| Formula | Space group | Theory | Cell volume per atom [Å³/atom] | expt. |
|---|---|---|---|---|
| tetragonal RaAg2 | I4_1/amd | r2SCAN | 31.9 | - |
| cubic Pt2MnAl | Fm-3m | r2SCAN | 14.7 | - |
| HoOCl | P4/nmm | r²SCAN+D4 | 16.3 | volume 16.68 Å³/atom (diffraction) |
| orthorhombic AgTaWO6 | Imm2 | r2SCAN | 15.4 | - |
| tetragonal KSrBi2O6 | I-42m | r2SCAN | 15.0 | - |
| trigonal CsCuCdS2 | P3m1 | r²SCAN+rVV10 | 24.4 | - |
| chalcopyrite CuBSe2 | I-42d | r²SCAN+rVV10 | 16.7 | - |
| RaBaNi2O6 | P63/mmc | r²SCAN+U | 13.0 | - |
| RbAlGe2Te6 | P1 | r²SCAN+rVV10 | 34.9 | - |
| tetragonal YBi2O4Cl | P4/mmm | optB86b-vdW | 16.7 | volume 16.46 Å³/atom (diffraction) |
| rhombohedral PdAlO2 | R-3m | r2SCAN | 10.4 | - |
| monoclinic Cs2SiTe3 | C2/m | r2SCAN | 48.1 | - |